{"formula": "LiMgH₃", "sg": "R3c", "xc": "HSE06", "computed electronic band gap [eV]": 5.1}
{"formula": "LuAlF₆", "sg": "R3̄", "xc": "r2SCAN", "optical permittivity ε_opt": 1.98, "frequency of the lowest Γ-point optical mode [cm^-1]": 83, "frequency of the highest optical mode at the Γ point (LO–TO splitting included) [cm^-1]": 714}
{"formula": "MgPdCd", "sg": "Pnma", "xc": "r2SCAN", "average volume per atom [Å^3/atom]": 18}
{"formula": "Mg₂Zr₆Co", "sg": "P6̄2m", "xc": "a learned potential, which relaxed it where DFT didn't", "volume V from ML-potential-only geometry optimization [Å^3/atom]": 20.92, "E_form (relaxed and evaluated with an ML potential) [eV atom⁻¹]": -0.020, "energy above hull after MLIP-only relaxation [meV/atom]": 59}
{"formula": "Ag₃PS₄", "sg": "Pmn2₁", "xc": "HSE06", "computed smallest direct gap [eV]": 2.21, "theoretical density [g/cm³]": 4.56, "energy above the convex hull of competing phases [meV/atom]": -39, "measured": "band gap 2.43 eV (powder, diffuse reflectance)"}
{"formula": "beta-ZrNCl", "xc": "vdW-DF-cx", "average volume per atom [Å^3/atom]": 17, "measured": "volume 17.29 Å³/atom (diffraction)"}
{"formula": "CsNO₃", "sg": "Pmmn", "xc": "DD-r2SCANH with spin-orbit coupling", "DD-r²SCANH direct–fundamental gap difference Eg,dir − Eg [eV]": 0.00}
{"formula": "LaSnI₅", "sg": "Cmcm", "xc": "r2SCAN+rVV10", "magnetic moment [μB/atom]": 0.0}
{"formula": "NaRuO₂", "sg": "C2/m", "xc": "r2SCAN", "theoretical density [g/cm³]": 6.02, "energy above the convex hull of competing phases [meV/atom]": 62, "cohesive energy per atom [eV atom⁻¹]": 4.57, "density of states at the Fermi energy [per eV per atom]": 0.11}
{"formula": "HfZr₂Sb₃", "sg": "Cmcm", "xc": "r2SCAN, for the best-conducting or the mean polarisation", "lowest plasmon resonance energy (max-conductivity or avg. polarization) [eV]": 17.31}
{"formula": "NbSe₂Br₂", "sg": "C2/m", "xc": "HSE06+D3", "computed smallest direct gap [eV]": 1.64, "theoretical density [g/cm³]": 5.66, "energy above the convex hull of competing phases [meV/atom]": -36}
{"formula": "BaNiSn₃", "sg": "I4mm", "xc": "PBEsol", "phonon contribution to the resistivity at T = 300 K along the best-conducting axis [μΩ-cm]": 17.35, "resistivity anisotropy ρ_max/ρ_min": 1.44, "phonon-limited electrical resistivity at 77 K from the Ziman formula [μΩ-cm]": 3.75, "temperature coefficient of resistivity (TCR) due to electron-phonon scattering at 300 K [% per K]": 0.348, "Drude scattering time τ at 300 K [fs]": 14.5, "PBEsol plasma energy [eV]": 4.19}